First-principles data

Formula; Symmetry; System; Method; Result; observed
CaPd2Au3; P6/mmm, #191; -; DFT-r2SCAN; cell volume per atom 19.5 Å³ per atom; -
BeZnSi2As4; I-4; Au on Be's site; r²SCAN, against HSE06's band edges; "donor energy level below the bottom of the conduction band 1.69 eV; acceptor charge transition level referenced to the VBM 0.63 eV; deepest defect level measured from the nearest band edge 0.63 eV; defect luminescence band maximum 1.05 eV; classical barrier for nonradiative carrier capture 3.25 eV"; -
sulvanite-type Cu3NbTe4; -; -; DFT-HSE06; net magnetic moment μ 0.00 Bohr magnetons per atom; -
CaTi7Co16Ge8; Fm-3m, #225; -; DFT-r2SCAN; "mass density 7.92 g/cm³; energy relative to competing phases 64 meV/atom; crystal binding energy relative to isolated atoms 4.85 eV per atom; D(EF) 0.22 per eV per atom"; -
Pb3As2Te2S4; R-3m, #166; -; DFT-HSE06; computed Eg 0.61 eV; -
CaZn12; I4/mmm, #139; -; a learned potential, harmonic, on a structure that the potential relaxed and DFT didn't; "lowest Γ-point optical phonon frequency from a machine-learned potential (negative if imaginary) 68 cm⁻¹; ω_max(Γ) (MLIP, no LO-TO splitting) 248 cm⁻¹; lowest cell-doubling zone-boundary phonon frequency (MLIP, imaginary modes shown as negative) 47 cm⁻¹; imaginary soft-mode frequency from an ML potential (most negative value, 0 if none) 0 cm⁻¹; highest phonon frequency from a machine-learned interatomic potential 265 cm⁻¹; MLIP-predicted mean phonon wavenumber 129 cm⁻¹"; -
Ruddlesden–Popper Li2SrTa2O7; Cmcm, #63; -; DFT-HSE06; computed Eg 3.85 eV; optical gap 3.9 eV (roughly, at an unstated temperature, by diffuse reflectance, on a powder)
DyMg2Ru; Pnma, #62; -; DFT-r2SCAN; ΔEf -0.19 eV per atom; -
HfTe2; Fd-3m, #227; (100)-oriented surface; DFT-r2SCAN; non-dissociative CH4 adsorption energy with the r2SCAN functional -0.08 eV; -
Mg3TeO6; R-3, #148; (11-20)-oriented surface; DFT-r2SCAN; IP 5.79 eV; -
W2Si; I4/mcm, #140; -; DFT-r2SCAN; net magnetic moment μ 0.00 Bohr magnetons per atom; -
As2Se5; P-1; -; DFT-r2SCAN; bulk modulus B0 9 GPa; -
Y3O4Br; Cmcm, #63; -; an estimate of Ce³⁺'s light (r²SCAN+U ΔSCF and a learned potential's force constants); "estimated Stokes shift for trivalent cerium 0.20 eV; estimated spectral width of each of the two luminescence bands of trivalent cerium at 300 K 198 meV"; -
orthorhombic PdS2; -; -; optB86b-vdW; computed Eg 0.00 eV; band gap 0.7 eV
stannite Cu2HgSnSe4; -; -; DFT-r2SCAN; cell volume per atom 24.7 Å³ per atom; volume 24.25 Å³/atom (diffraction)
C6H6ON2S2; P2_1/c, #14; -; r²SCAN+rVV10; net magnetic moment μ 0.00 Bohr magnetons per atom; -
Bi2Te3; Pnma, #62; (100)-oriented surface; HSE06, as a correction to r²SCAN+rVV10; "HSE06 ionisation potential (IP) 4.80 eV; electron affinity (EA) from the HSE06 hybrid functional 4.11 eV"; Bi2Te3 (R-3m): ionisation energy 5.3 eV (photoemission threshold), electron affinity 5.2 eV
Rb2KFeF6; Fm-3m, #225; (100)-oriented surface; r²SCAN+U; surface formation energy 0.39 J/m^2; -
ZnAlAsS; R3m, #160; (11-20)-oriented surface; the study of adsorption in HSE06 (starting from r²SCAN's structures); "Ead of O using HSE06 0.23 eV; Ead of S using HSE06 0.01 eV; oxygen adsorption energy minus sulfur adsorption energy with the HSE06 hybrid functional 0.22 eV"; -
AgBC4N4; P-43m, #215; -; DFT-HSE06; computed Eg 6.12 eV; -
Sc2BiSe; P-6m2, #187; -; DFT-r2SCAN; net magnetic moment μ 0.00 Bohr magnetons per atom; -
Ca4GaSn3; Pmm2, #25; -; DFT-PBEsol; "mass density 4.28 g/cm³; energy relative to competing phases 15 meV/atom; D(EF) 0.32 per eV per atom"; -
Nb2Co3Ge; P6_3/mmc, #194; (11-20)-oriented surface, spin polarization neglected; DFT-PBEsol; surface formation energy 2.59 J/m^2; -
Fe7Pt6; R-3m, #166; O interstitial (O_i); DFT-r2SCAN; "binding energy of an extra oxygen atom to the host lattice -0.26 eV; relaxation volume of one O interstitial 13.8 Å³; change in total magnetization of the cell upon insertion of one O atom 1.66 Bohr magnetons"; -